Calculated properties

Q: What does HSE06 give for chalcopyrite CuAlS2?
A: The calculated band gap is 3.17 eV.
Experimentally, it has a band gap of 3.4 eV.

Task: estimate the r2SCAN result for a (001) slab of Ru5ZnSi4 (space group P4/mmm).
Answer: surface energy 2.03 J/m2

Task: estimate the r2SCAN result for YFeO3 (space group P63/mmc).
Answer: net magnetic moment 0.00 μB/atom

Q: What does G0W0 from HSE06 give for BaSi2-type BaGe2?
A: The least direct gap by G0W0 from HSE06 is 1.31 eV and the excess of the least direct gap over the band gap by G0W0 from HSE06 is 0.13 eV.
In the lab, BaGe2 (Pnma) shows a band gap of 1.0 eV (orthorhombic).

Task: estimate the r2SCAN result for Ba2O(SO4) (space group I4/mcm).
Answer: net magnetic moment 0.00 μB/atom

Task: estimate the r2SCAN+U+rVV10 result for Gd3CuO6 (space group P-1).
Answer: density 7.94 g/cm³ and energy above competing phases 22 meV/atom

Q: What does r2SCAN give for MnAlB4 (space group P6/mmm)?
A: The net magnetic moment is 0.00 μB/atom.

Q: What does r2SCAN give for RbAlF4 (space group P4/mbm)?
A: The calculated band gap is 8.19 eV.

Task: estimate the r2SCAN result for Ge5Si11 (space group P1).
Answer: density 3.34 g/cm³, energy above competing phases 7 meV/atom and cohesive energy 4.41 eV/atom

Task: estimate the r2SCAN result for Ge5Te6 (space group R-3m).
Answer: formation energy -0.02 eV/atom

Q: What does r2SCAN give for Y2Ir12Si7 (space group P-3)?
A: The formation energy is -0.91 eV/atom.

Q: What does HSE06 give for cubic CsSnCl3 (space group Pm-3m)?
A: The calculated band gap is 1.14 eV.
Experiment gives it a band gap of 2.83 eV (cubic perovskite, powder, 300 K, UV-visible diffuse reflectance).

Task: estimate the r2SCAN result for Ga2SiTe (space group I-42d).
Answer: shear modulus 36 GPa and Young's modulus 89 GPa

Q: What does r2SCAN give for Y2ZrMoO8 (space group I-4)?
A: The net magnetic moment is 0.00 μB/atom.

Task: estimate the r2SCAN result for Sr2AlSbO6 (space group Fm-3m).
Answer: net magnetic moment 0.00 μB/atom

Task: estimate the r2SCAN result for a (301) slab of Fe2CoB2 (space group P4/mbm).
Answer: surface energy 2.83 J/m2